DFT results

We ran MACE-MPA-0 (machine-learned potential) on Nb3CN2 (P-6m2) and found that its formation enthalpy is -0.74 eV per atom.
We ran GGA-PBE on ordered ZnS0.8Se0.2 (Imm2) and found that its electron effective mass is 0.15 m0.
When TiMoS3Se (P3m1) is calculated with r²SCAN+D3(BJ), the lattice parameter a is 3.276 Å and the c is 12.37 Å.
When a neutral vacant Si site (4-fold site) in CeIr2Si2 (P4/nmm) (pure-element reservoirs, 30-atom supercell) is calculated with PET-OMat-S (machine-learned potential), the E_form is 2.01 eV.
We ran GGA-PBEsol on the (11-20) face of TaSiC2 (P6_3mc) (film thickness 8.0 Å) and found that its density of states within about 0.2 eV of the Fermi energy is 0.321 states/eV per atom.
We ran r²SCAN on Na2GeS3 (Cmc2_1) and found that its formation enthalpy is -0.99 eV per atom.
When the (11-20) face of ordered Cd0.5Hg0.5S0.5Se0.5 (R3m) (film thickness 4.3 Å) is calculated with PBE+D3, the valence band maximum below the vacuum level is 5.53 eV.
When the (100) face of YNi2Ge2 (I4/mmm) (film thickness 8.1 Å) is calculated with GGA-PBE, the density of states within about 0.2 eV of the Fermi energy is 0.680 states/eV per atom.
When the (010) face of Fe2PtNi (C2/m) (film thickness 8.0 Å) is calculated with GGA-PBE, the specific surface energy is 2.03 J/m².
When a neutral vacant C site in MoCrC2 (P6_3/mmc) (32-atom host supercell) is calculated with r²SCAN+rVV10, the density of states within about 0.4 eV of the Fermi energy is 0.395 states/eV per atom.
We ran DFT-LDA on the (001) surface of rock-salt SiC (Fm-3m) (12.2 Å film) and found that its work function is 4.80 eV. In experiments on SiC (phase not stated), the work function is 3.5 eV (effective Richardson value, thermionic emission).
We ran GGA-PBE on Ga at a substitutional site in hexagonal diamond silicon (P6_3/mmc) (sublattice concentration 1/36) and found that its lattice parameter a is 3.850 Å, its c is 6.388 Å, its avg. dopant–NN distance (4 neighbors) is 2.404 Å and its per-atom volume change ΔV/V_0 is 0.361 %.
We ran PBE+D3(BJ) on a neutral vacant Se site in ordered GaTe0.5Se0.5 (P-6m2) (pure-element reservoirs, 32-atom supercell) and found that its E_form is 3.12 eV.
When the (0001) face of 4H-carbon (4.1 Å film with H-terminated surfaces) is calculated with non-SCC DFTB+LJ (tight binding), the calculated direct band gap is 9.121 eV. In the lab, bulk C (diamond, Fd-3m) shows a smallest direct gap of 7.12 eV (single crystal, 133 K, reflectance).
We ran GGA-PBEsol on TiNbCN (R3m) and found that its lattice parameter a is 3.061 Å, its c is 15.10 Å, its D_calc is 6.783 g/cm3, its mean nearest-neighbour distance is 2.146 Å and its shortest nearest-neighbor distance is 2.118 Å.
We ran GGA-PBE on a Nb-for-Ta substitution (next to 4 Cd, 4 Sc and 4 Ta) in Sc3Ta3Cd2 (P-4m2) (sublattice concentration 1/12) and found that its lattice parameter a is 4.362 Å, its c is 8.492 Å, its avg. dopant–NN distance (12 neighbors) is 3.009 Å and its per-atom volume change ΔV/V_0 is -0.013 %.
When a Ge-for-Ga substitution in gallium antimonide (P3m1) (sublattice concentration 1/18) is calculated with GGA-PBEsol (remark: doubtful), the substitution energy E_sub is 0.75 eV.
When Rh2CdPb3 (Fmm2) is calculated with MACE-MPA-0 (machine-learned potential), the min. optical phonon freq. at Γ (imag. as negative) is 56.39 cm-1.
When Mg2PbO4 (Fd-3m) is calculated with MACE-MPA-0 (machine-learned potential), the bulk elastic modulus is 125 GPa.
We ran r²SCAN+SOC on the (010) face of ordered TaMoAs0.5P1.5 (Cm) (film thickness 5.0 Å) and found that its calculated electronic band gap is 0.00 eV.
When the (11-20) surface of Zr4CN3 (R-3m) (4.9 Å film) is calculated with GGA-PBE, the mean nearest-neighbour distance is 2.218 Å, the extent of the slab's atomic coordinates along the surface normal is 3.341 Å and the shortest nearest-neighbor distance is 2.166 Å.
When GaAlO3 (Cm) is calculated with PBEsol+D3(BJ), the calculated electronic band gap is 3.12 eV. Experiment gives GaAlO3 (alloy, R-3c) a band gap of 6.45 eV (film, XPS energy-loss onset).
When the (11-20) surface of wurtzite GaP (P63mc) (9.6 Å film) is calculated with GGA-PBE, the conduction band minimum below the vacuum level is 3.78 eV. In experiments on GaP (cubic, F-43m), the electron affinity is 4 eV.
We ran GGA-PBEsol on orthorhombic palladium monosilicide and found that its mean atomic volume is 14.5 A^3/atom. As measured, it has a volume of 14.51 Å³/atom (diffraction).